First-principles data

Sr3HfZr2O9 (#123), uniaxial [001] strain of -1% / r²SCAN / lattice parameter along the a axis: 4.143 Å / lattice parameter c: 12.29 Å / crystallographic density Dx: 6.047 g cm⁻³ / average nearest-neighbor distance: 2.227 Å / smallest first-neighbour distance of hafnium: 2.027 Å / longest Hf–X distance (X = first-shell neighbor): 2.071 Å
TiRuP (#189), P = 2 GPa / PBEsol / lattice parameter along the a axis: 6.182 Å / lattice parameter c: 3.619 Å / crystallographic density Dx: 7.483 g cm⁻³ / average nearest-neighbor distance: 2.433 Å; vs observed: TiRuP (ordered Fe2P type, P-62m) at ambient pressure: a = 6.325, c = 3.542 Å
ordered Sc2Se0.5Te2.5 (#8), P = 4 GPa / r2SCAN+D3(BJ) / lattice parameter along the a axis: 14.34 Å / unit-cell edge length b: 3.790 Å / lattice parameter c: 9.512 Å / crystallographic density Dx: 5.796 g cm⁻³ / average nearest-neighbor distance: 2.757 Å
Ta2Nb4AsP5 (Cm), -1% uniaxial strain along [010] / r²SCAN / lattice parameter along the a axis: 12.00 Å / unit-cell edge length b: 3.309 Å / lattice parameter c: 10.13 Å / crystallographic density Dx: 8.290 g cm⁻³ / average nearest-neighbor distance: 2.535 Å / smallest first-neighbour distance of tantalum: 2.523 Å
Ge2HfSnO6 (#107), P = 6 GPa / r²SCAN / lattice parameter along the a axis: 5.622 Å / lattice parameter c: 8.153 Å / crystallographic density Dx: 6.939 g cm⁻³ / average nearest-neighbor distance: 2.036 Å
ordered W0.5Mo0.5Se2 (#187), (0001) plane strained biaxially by +1% / PBE+D3(BJ) / lattice parameter along the a axis: 3.312 Å / lattice parameter c: 12.71 Å / crystallographic density Dx: 8.192 g cm⁻³ / average nearest-neighbor distance: 2.538 Å / smallest first-neighbour distance of molybdenum: 2.534 Å / longest Mo–X distance (X = first-shell neighbor): 2.534 Å
La2FeAlO6 (#123) / PBE / lattice parameter along the a axis: 3.821 Å / lattice parameter c: 7.711 Å / crystallographic density Dx: 6.736 g cm⁻³ / average nearest-neighbor distance: 2.064 Å
pre-perovskite PbTiO3 (I4/m) / PBE / lattice parameter along the a axis: 12.68 Å / lattice parameter c: 3.798 Å / crystallographic density Dx: 6.592 g cm⁻³ / average nearest-neighbor distance: 1.931 Å / smallest first-neighbour distance of oxygen: 1.782 Å / longest O–X distance (X = first-shell neighbor): 1.965 Å; vs observed: a = 12.385, c = 3.82 Å (293 K, synchrotron powder diffraction); PbTiO3 (P4mm): density = 7.9 g/cm³ (single crystal)